With MACE-MPA-0 (machine-learned potential), we obtain for MoN (molybdenum mononitride) (Pm-3m, #221) a volume of 12.0 Å³ per atom. In experiments on MoN (P63mc), the volume is 10.01 Å³/atom (diffraction).
Calculations on CuLi4NBrCl (Imm2, #44) with WC yield a volume of 16.4 Å³ per atom.
Calculations on Au3Zn (P4/mmm) with PBEsol yield a volume of 16.1 Å³ per atom. Experimentally, Au3Zn (Cmce) has a volume of 16.26 Å³/atom (diffraction).
Calculations on Ge (germanium) with GFN1-xTB (tight binding) yield a volume of 24.4 Å³ per atom. Experiment gives it a volume of 22.63 Å³/atom (298 K, diffraction).
Calculations on Sc2Se3 (scandium(III) selenide) (Pnma, #62) with vdW-DF3-opt1 yield a volume of 20.6 Å³ per atom.
Calculations on Nb4MoCN4 (P3m1, #156) with r2SCAN yield a volume of 10.8 Å³ per atom.
Calculations on chalcopyrite CdGeP2 (I-42d) (-1.5% uniaxial strain along [001]) with optB88-vdW yield a volume of 23.4 Å³ per atom. Measurements on unstrained CdGeP2 (I-42d) find a volume of 22.15 Å³/atom (diffraction).
Calculations on Y2GeBr2 (C2/m, #12) with r²SCAN+D3(BJ) yield a volume of 28.8 Å³ per atom.
With PET-MAD-S 1.6+D3(BJ) (machine-learned potential), we obtain for KNa2CuO2 (I4/mmm) a volume of 15.9 Å³ per atom.
Calculations on NaK3N4Cl2 (Cm, #8) with r2SCAN yield a volume of 21.7 Å³ per atom.
Calculations on cubic inverse perovskite Sr3GeO with HSE06 yield a volume of 25.7 Å³ per atom. When Sr3GeO (Pnma) is measured, the volume is 25.73 Å³/atom (diffraction).
Calculations on Mo2ZrN3 (P4/nmm, #129) with mBEEF yield a volume of 10.6 Å³ per atom.
Calculations on elpasolite AlLiK2H6 with PET-OMat-S (machine-learned potential) yield a volume of 12.0 Å³ per atom.
With HSE06, we obtain for GaNaSiO4 (I-4, #82) a volume of 13.7 Å³ per atom.
Calculations on PbCs2Br4 (C2/m, #12) with PBEsol yield a volume of 38.5 Å³ per atom.
With r2SCAN, we obtain for ordered PbSe0.5Te0.5 (Pmm2, #25) (+0.8% axial strain in the [010] direction) a volume of 33.0 Å³ per atom.